Calculated properties

| Crystal | Space group | System | Method | Result | expt. |
|---|---|---|---|---|---|
| Lu2ZrO5 | Cmcm, No. 63 | - | DD-RSH-CAM with spin-orbit coupling | computed smallest vertical gap relative to the band gap Eg, both from DD-RSH-CAM 0.14 eV | - |
| D022 VNi3 | I4/mmm | - | phonons alone in r2SCAN, at 300 K | electron mean free path λ at 300 K (r2SCAN, with any SOC correction) 9.7 nm; phonon-limited electrical resistivity at 300 K 13.65 uOhm cm | - |
| LiSi2P3 | Cc, No. 9 | - | r2SCAN+rVV10 | V/N 18.7 Å^3/atom | - |
| TiV2N | P4/nmm, No. 129 | - | linear response in LDA | maximum Stoner product Iχ_0 0.81 | - |
| TiNb5C5 | C2/m, No. 12 | - | isotropic Eliashberg theory in r2SCAN | superconducting critical temperature Tc from the isotropic Eliashberg equations 1.7 K | - |
| Pd2Te3 | R-3m, No. 166 | - | r2SCAN+rVV10 | V/N 23.6 Å^3/atom | - |
| ZrCoSi | Pnma, No. 62 | (210) surface | r2SCAN meta-GGA | surface formation energy 2.17 J/m2 | - |
| Tl3NbO4 | Imm2, No. 44 | - | r2SCANh, of the electrons alone, at long wavelengths | double refraction 0.033; refraction index 2.139 | - |
| La2InN | Cmcm | - | r2SCAN, with independent particles | k_film(193 nm) 1.63; film refractive index at 193 nm 1.29 | - |
| Zr2NiSi | P21/m, No. 11 | - | r2SCAN meta-GGA | signed spin polarisation of the current (majority +, minority −) 0.00 %; minimum directional plasma frequency 2.55 eV; highest Drude plasma frequency along any direction 3.91 eV; product of bulk resistivity and electron mean free path 15.2 10⁻¹⁶ Ω m²; ρ0λ along the optimal transport axis 10.9 10⁻¹⁶ Ω m²; ρλ figure of merit along the least favorable axis 23.6 10⁻¹⁶ Ω m² | - |
| BiMg2O4 | Fd-3m, No. 227 | (100) surface | r2SCAN meta-GGA | surface formation energy 1.04 J/m2 | - |
| PtTe | R-3m, No. 166 | - | optB86b-vdW | mass density 11.61 g/cm³; energy above the convex hull of competing phases -5 meV per atom; D(EF) 0.48 per eV per atom | - |
| CdGa4Bi4S | R3m, No. 160 | - | HSE06 hybrid DFT | computed energy gap 0.00 eV | - |
| LiMnCl3 | R-3, No. 148 | - | r2SCAN+U+rVV10 | highest magnetic moment on any atom 4.48 μ_B; μ_0M_s 0.00 T; energetic preference for ferromagnetism over the lowest-lying alternative ordering -1 meV per magnetic atom | - |
| Ag3(SO4)F | P-43m, No. 215 | - | the Bethe-Salpeter equation for an X-ray absorption spectrum (on r2SCAN's bands) | Bethe–Salpeter O 1s photoabsorption cross section at the lowest-energy peak 3.17 Mb | - |
| In2GeS | I-42d | - | r2SCAN+rVV10 | net spin moment 0.00 μ_B/atom | - |
| MgGaAlTe4 | I-4, No. 82 | - | G0W0 with spin-orbit coupling | computed energy gap 2.46 eV | - |
| Nb4CrSi3 | I4/mcm | - | r2SCAN, at 300 K with vibrations | mean atomic volume at T = 300 K (r²SCAN, lattice vibrations included) 15.43 Å^3/atom | - |
| Li2SiO3 (lithium metasilicate) | Cmc21, No. 36 | - | HSE06 hybrid DFT | net spin moment 0.00 μ_B/atom | - |
| Si2Se | Pmmn, No. 59 | - | PBEsol with spin-orbit coupling | E_inv (PBEsol, negative for inverted bands) -0.58 eV | - |
| 6H-SiC | P63mc | - | r2SCAN meta-GGA | a-axis lattice thermal conductivity at 300 K (r2SCAN, phonon BTE) 420.91 W/m-K; lattice contribution to the thermal conductivity along b at 300 K (Boltzmann transport, r2SCAN meta-GGA) 420.91 W/m-K; c-axis lattice thermal conductivity at 300 K from the Boltzmann transport equation with r2SCAN 267.52 W/m-K; thermal-conductivity-weighted median phonon mean free path at 300 K from r2SCAN BTE calculations 642.2 nm; mean κ_lat at 300 K with no phonon–isotope scattering (r2SCAN phonon BTE) 417.24 W/m-K; Γ_4ph/Γ_total of heat-carrying phonons at 300 K (r2SCAN, BTE) 1.1 % | thermal conductivity 490 W/(m K) (6H, single crystal, in the basal plane, 300 K, high purity), thermal conductivity 273 W/(m K) (6H, single crystal, along c, 300 K, semi-insulating) |
| Sr2Ni | C2/m, No. 12 | - | r2SCAN+rVV10 | hyperbolic bandwidth 0.00 eV; C*ab 1; lightness in CIE L*a*b* colour space 75; red–green coordinate a* 0.00; CIELAB b* 1; minimum plasma frequency over polarization directions 1.60 eV | - |
| LaBi3Ti3O12 | Pc, No. 7 | - | HSE06 hybrid DFT | computed energy gap 3.80 eV | - |
| CsLaNb2O7 | P4/mmm | - | r2SCAN+rVV10 | V/N 15.5 Å^3/atom | volume 15.49 Å³/atom (296 K, diffraction) |